r2SCAN shifted to the HSE06 gap run on Na6Sr3P4S16 (space group No. 160) finished: RI (long-wavelength limit) = 2.08, high-frequency dielectric constant ε∞ = 4.34, n(589 nm) = 2.15, birefringence in the long-wavelength limit = 0.013, Δn(589 nm) = 0.014, Abbe's number = 22
r2SCAN shifted to the HSE06 gap run on Sr3CuPtO6 (space group No. 15) finished: RI (long-wavelength limit) = 2.04, high-frequency dielectric constant ε∞ = 4.17, n(589 nm) = 2.10, birefringence in the long-wavelength limit = 0.132, Δn(589 nm) = 0.164, Abbe's number = 23
r2SCAN+rVV10 shifted to the HSE06 gap run on CrUS4 (space group No. 10) finished: RI (long-wavelength limit) = 2.75, high-frequency dielectric constant ε∞ = 7.54, n(589 nm) = 3.07, birefringence in the long-wavelength limit = 0.487, Δn(589 nm) = 0.686, direct absorption onset at α = 1 μm⁻¹ = 2.40 eV
r2SCAN+U shifted to the HSE06 gap run on Li6Cr2O7 (space group No. 2) finished: RI (long-wavelength limit) = 2.03, high-frequency dielectric constant ε∞ = 4.13, n(589 nm) = 2.13, birefringence in the long-wavelength limit = 0.178, Δn(589 nm) = 0.240, Abbe's number = 9.8
r2SCAN+U shifted to the HSE06 gap run on Ca2InMoO6 (space group No. 12) finished: RI (long-wavelength limit) = 2.17, high-frequency dielectric constant ε∞ = 4.71, n(589 nm) = 2.26, birefringence in the long-wavelength limit = 0.125, Δn(589 nm) = 0.159, direct absorption onset at α = 1 μm⁻¹ = 3.32 eV
r2SCAN shifted to the HSE06 gap run on Cd7P10 (space group Fdd2) finished: RI (long-wavelength limit) = 3.26, high-frequency dielectric constant ε∞ = 10.6, n(589 nm) = 3.96, birefringence in the long-wavelength limit = 0.053, Δn(589 nm) = 0.040, direct absorption onset at α = 1 μm⁻¹ = 1.98 eV
r2SCAN+U+rVV10 shifted to the HSE06 gap run on CsCo4Cl8 (space group No. 143) finished: RI (long-wavelength limit) = 2.44, high-frequency dielectric constant ε∞ = 5.94, n(589 nm) = 1.78, birefringence in the long-wavelength limit = 1.425, Δn(589 nm) = 0.508, direct absorption onset at α = 1 μm⁻¹ = 0.61 eV
r2SCAN shifted to the HSE06 gap run on Na2DyYS4 (space group No. 10) finished: RI (long-wavelength limit) = 2.21, high-frequency dielectric constant ε∞ = 4.88, n(589 nm) = 2.31, birefringence in the long-wavelength limit = 0.110, Δn(589 nm) = 0.136, Abbe's number = 16
r2SCAN+rVV10 shifted to the HSE06 gap run on Fr2LiCmBr6 (space group No. 225) finished: RI (long-wavelength limit) = 1.79, high-frequency dielectric constant ε∞ = 3.21, n(589 nm) = 1.82, Abbe's number = 40, direct absorption onset at α = 1 μm⁻¹ = 5.41 eV, calculated blueshift of the absorption onset from the bandgap = 0.14 eV
r2SCAN shifted to the HSE06 gap run on Ca2Al3Si3O13 (space group No. 11) finished: RI (long-wavelength limit) = 1.76, high-frequency dielectric constant ε∞ = 3.11, n(589 nm) = 1.87, birefringence in the long-wavelength limit = 0.076, Δn(589 nm) = 0.153, direct absorption onset at α = 1 μm⁻¹ = 1.96 eV
r2SCAN+U shifted to the HSE06 gap run on Rb2KUBr8 (space group No. 10) finished: RI (long-wavelength limit) = 1.76, high-frequency dielectric constant ε∞ = 3.09, n(589 nm) = 1.63, birefringence in the long-wavelength limit = 0.072, Δn(589 nm) = 0.172, direct absorption onset at α = 1 μm⁻¹ = 1.30 eV
r2SCAN+rVV10 shifted to the HSE06 gap run on C13H14N2O4S2 (space group No. 4) finished: RI (long-wavelength limit) = 1.76, high-frequency dielectric constant ε∞ = 3.11, n(589 nm) = 1.80, birefringence in the long-wavelength limit = 0.092, Δn(589 nm) = 0.105, Abbe's number = 26
r2SCAN+U shifted to the HSE06 gap run on MnAlGeO5 (space group Pnnm) finished: RI (long-wavelength limit) = 1.78, high-frequency dielectric constant ε∞ = 3.17, n(589 nm) = 1.82, birefringence in the long-wavelength limit = 0.125, Δn(589 nm) = 0.136, Abbe's number = 28
r2SCAN shifted to the HSE06 gap run on Cs2Li2PuO4 (space group No. 12) finished: RI (long-wavelength limit) = 1.87, high-frequency dielectric constant ε∞ = 3.50, n(589 nm) = 1.90, birefringence in the long-wavelength limit = 0.069, Δn(589 nm) = 0.077, Abbe's number = 38
r2SCAN shifted to the HSE06 gap with spin–orbit coupling run on CsHgIrF6 (space group P312) finished: RI (long-wavelength limit) = 1.74, high-frequency dielectric constant ε∞ = 3.04, n(589 nm) = 2.25, birefringence in the long-wavelength limit = 0.304, Δn(589 nm) = 0.970, direct absorption onset at α = 1 μm⁻¹ = 2.00 eV
r2SCAN shifted to the HSE06 gap with spin–orbit coupling run on silver bismuth tungstate (space group No. 82) finished: RI (long-wavelength limit) = 2.24, high-frequency dielectric constant ε∞ = 5.02, n(589 nm) = 2.32, birefringence in the long-wavelength limit = 0.075, Δn(589 nm) = 0.093, Abbe's number = 20
r2SCAN shifted to the HSE06 gap run on Ba16Re6O37 (space group No. 12) finished: RI (long-wavelength limit) = 2.17, high-frequency dielectric constant ε∞ = 4.70, n(589 nm) = 2.27, birefringence in the long-wavelength limit = 0.030, Δn(589 nm) = 0.037, direct absorption onset at α = 1 μm⁻¹ = 3.28 eV
r2SCAN+rVV10 shifted to the HSE06 gap run on 2H-molybdenum(IV) selenide finished: RI (long-wavelength limit) = 3.60, high-frequency dielectric constant ε∞ = 13.0, n(589 nm) = 4.37, birefringence in the long-wavelength limit = 0.749, Δn(589 nm) = 1.365, direct absorption onset at α = 1 μm⁻¹ = 1.82 eV [experiment: refractive index 4.22, electronic permittivity 17.1 (2H, in the basal plane, infrared reflectivity), size of the birefringence 1.44 (layered, uniaxial, at 1550 nm, optically negative, spectroscopic ellipsometry)]
r2SCAN+U shifted to the HSE06 gap run on MgTi11O20 (space group No. 8) finished: RI (long-wavelength limit) = 2.34, high-frequency dielectric constant ε∞ = 5.49, n(589 nm) = 2.23, birefringence in the long-wavelength limit = 0.165, Δn(589 nm) = 1.023, direct absorption onset at α = 1 μm⁻¹ = 1.54 eV
r2SCAN+rVV10 shifted to the HSE06 gap run on HI3O8 (space group No. 14) finished: RI (long-wavelength limit) = 2.17, high-frequency dielectric constant ε∞ = 4.71, n(589 nm) = 2.25, birefringence in the long-wavelength limit = 0.244, Δn(589 nm) = 0.285, Abbe's number = 20
r2SCAN shifted to the HSE06 gap run on Ba2BiAlO6 (space group No. 225) finished: RI (long-wavelength limit) = 2.21, high-frequency dielectric constant ε∞ = 4.88, n(589 nm) = 2.29, direct absorption onset at α = 1 μm⁻¹ = 1.60 eV, calculated blueshift of the absorption onset from the bandgap = 0.41 eV, direct absorption onset at α = 10 μm⁻¹ = 2.96 eV
r2SCAN+rVV10 shifted to the HSE06 gap run on Ba2GaGeN (space group No. 11) finished: RI (long-wavelength limit) = 3.61, high-frequency dielectric constant ε∞ = 13.1, n(589 nm) = 3.36, birefringence in the long-wavelength limit = 1.211, Δn(589 nm) = 0.986, direct absorption onset at α = 1 μm⁻¹ = 0.83 eV
r2SCAN+rVV10 shifted to the HSE06 gap run on CdSb2O4 (space group No. 12) finished: RI (long-wavelength limit) = 2.17, high-frequency dielectric constant ε∞ = 4.72, n(589 nm) = 2.26, birefringence in the long-wavelength limit = 0.138, Δn(589 nm) = 0.163, Abbe's number = 17
r2SCAN+rVV10 shifted to the HSE06 gap run on RbAlCl4 (space group Pnma) finished: RI (long-wavelength limit) = 1.61, high-frequency dielectric constant ε∞ = 2.58, n(589 nm) = 1.62, birefringence in the long-wavelength limit = 0.008, Δn(589 nm) = 0.008, Abbe's number = 53